| compound | symmetry | system | measured | theory | remark | result |
|---|---|---|---|---|---|---|
| (010)-oriented ordered Hg₀.₂₅Zn₀.₇₅S surface | Cm, No. 8 | 7.7 Å thick film | - | PBEsol | - | mean nearest-neighbour distance 2.296 Å; film thickness measured between the outermost atomic centers 6.473 Å; min. internuclear distance 2.238 Å |
| (100)-oriented ordered Ge₀.₅SiSn₀.₅C surface | I4̄m2, No. 119 | 5.2 Å thick film | - | WC | doubtful: the cells may differ in a second way, such as a distortion that only some of them made, so their differences needn't come from the stated change | WF 5.00 eV |
| (001)-oriented MoTaW₂ surface | C2/c, No. 15 | 4.5 Å thick film | - | WC | - | WF 4.42 eV |
| Ta2VC3 | - | (001) film, about 14 Å thick ({110} on the underlying cubic axes), with Nb for the outermost Ta | - | optB88-vdW | - | density of states N(E) averaged over approximately EF ± 0.2 eV 0.595 states/eV per atom |
| AlNaSTe | Pmm2, No. 25 | substitutional Sb impurity at the Te site, 1-in-8 replacement | - | SevenNet-l3i5 (machine-learned potential) | - | substitutional energy 0.76 eV |
| (112̄0)-oriented ordered Cd₀.₂Hg₀.₈Te surface | R3m, No. 160 | 9.2 Å thick film | bulk Cd0.2Hg0.8Te (alloy, F-43m): band gap = 0.16 eV (298 K, optical absorption) | PBEsol | - | computed lowest direct bandgap 0.724 eV |
| (010)-oriented FeSTe surface | Pmn2₁, No. 31 | 9.7 Å thick film | - | r²SCAN | doubtful | γ_surf 1.39 J/m^2 |
| 2H-WSSe | P63mc | sheet, 2 layers | - | MS2 | doubtful | electron affinity χ 3.35 eV |
| bcc Fe | Im-3m | (001) surface, 9.9 Å film | Fe (bcc, Im-3m): mean surface energy = 2.1 J/m² | PBE | - | γ_surf 2.50 J/m^2 |
| (101̄0)-oriented MoN₂Ta surface | P3̄m1, No. 164 | 4.9 Å thick film | - | LDA | - | mean nearest-neighbour distance 2.093 Å; film thickness measured between the outermost atomic centers 3.720 Å; min. internuclear distance 2.080 Å |
| AlZn | P6̄m2, No. 187 | substitutional In impurity at the Al site, 1-in-18 replacement | - | PBEsol | - | substitutional energy 0.59 eV |
| ordered GaTe₀.₂₅Se₀.₅S₀.₂₅ | P3m1, No. 156 | neutral antisite Ga on the Se sublattice (site 2 of 2), 32-atom simulation cell, with respect to the elemental phases | - | PBE+D3(BJ) | - | formation energy E_f 2.83 eV |
| OSSn | Pna2₁, No. 33 | - | - | r²SCAN | - | computed Eg 0.69 eV |
| GaAlSb2 | Cm | neutral Al-on-Ga antisite, under -1.5% of biaxial strain in the (11-20) plane, 32-atom cell | - | HSE06@PBE | - | computed largest energy gap near the Fermi level 0.703 eV; computed energy of the lowest unoccupied state relative to the highest occupied state 0.703 eV |
| AgSc | - | (110) film, about 7 Å thick, with Mg for the outermost Sc | - | PBE | - | density of states N(E) averaged over approximately EF ± 0.2 eV 0.661 states/eV per atom |
| BeCo | Pm3̄m, No. 221 | substitutional Ga impurity at the Be site, 1-in-16 replacement | - | SevenNet-l3i5 (machine-learned potential) | - | substitutional energy 0.58 eV |
| Al₃Co | Pm3̄m, No. 221 | - | - | optB88-vdW | - | compression modulus 124 GPa |
| Mg₃S₅SeZn₃ | P3m1, No. 156 | substitutional Ga impurity at the Zn site (site 1 of 3), 1-in-12 replacement | - | RPBE | doubtful: the moment doesn't fit the electron count, so bands are partly filled on this k-mesh | total magnetic moment per cell 0.750 μB; largest single-site spin moment (m_max) 0.210 μB |
| MoSTe | P3m1, No. 156 | substitutional Sb impurity at the Te site (site 3 of 4), 1-in-12 replacement | - | LDA | doubtful: it includes the strain energy of another functional's geometry | substitutional energy 0.95 eV |
| ordered Hg₀.₃₇₅Zn₀.₆₂₅S | Pm, No. 6 | - | - | PET-OMat-S (machine-learned potential) | - | E_form -0.53 eV/atom |
| Nb₆PbSi | Pm3̄, No. 200 | - | - | PET-OMat-S (machine-learned potential) | - | mean atomic volume 18.2 A^3/atom |
| (110)-oriented stannic selenide surface | I4̄2d, No. 122 | 8.2 Å thick film | bulk SnSe2 (phase not stated): band gap = 1.0 eV (single crystal, indirect, forbidden transitions, optical absorption) | HSE06@PBE | - | computed Eg 2.01 eV |
| (001)-oriented Pb₂S₃Sn surface | Immm, No. 71 | 12.4 Å thick film | - | LDA | - | electron affinity χ 3.73 eV |
| (110)-oriented FeNiPt₂ surface | Pmmm, No. 47 | 4.3 Å thick film | - | PBEsol | - | magnetic moment per atom 1.16 μB per atom |
| (100)-oriented BaGeMg surface | P4/nmm, No. 129 | 4.6 Å thick film | - | PBEsol | - | γ_surf 0.62 J/m^2 |
| 2H-MoSSe | P6₃mc, No. 186 | substitutional I impurity at the S site, +1.5% (0001) epitaxial strain, dopant fraction 1/8 | MoSSe (P3m1): optical gap = 1.68 eV (film, 1 layer, photoluminescence) | PBE+D3(BJ) | - | computed largest energy gap near the Fermi level 0.393 eV; computed energy of the lowest unoccupied state relative to the highest occupied state 0.000 eV |
| ZrTi2N3 | P-3m1 | neutral Zr vacancy, 24-atom cell | - | PW91 | - | density of states N(E) averaged over approximately EF ± 0.4 eV 0.357 states/eV per atom |
| (110)-oriented fluorite-type cobalt disilicide surface | - | 7.5 Å thick film | - | PBE | doubtful: it includes the strain energy of another functional's geometry | γ_surf 1.68 J/m^2 |
| (010)-oriented Al₃Cu₂Ir surface | Cmmm, No. 65 | 12.5 Å thick film | - | r²SCAN | doubtful: it includes the strain energy of another functional's geometry | γ_surf 1.35 J/m^2 |
| InGaSb2 | Pmn21 | (100) surface, 8.9 Å film | - | r²SCAN+D4 | - | electron affinity χ 3.78 eV |
| InGaPSb | R3m | - | - | PBEsol | - | lattice constant a 4.239 Å; cell parameter along the c axis 20.74 Å; calculated density 5.206 g/cm³; mean nearest-neighbour distance 2.476 Å; min. internuclear distance 2.354 Å |
| (010)-oriented ordered BiSbSe₁.₅Te₁.₅ surface | Cm, No. 8 | 8.4 Å thick film | - | PBE | - | mean nearest-neighbour distance 2.720 Å; film thickness measured between the outermost atomic centers 11.10 Å; min. internuclear distance 2.570 Å |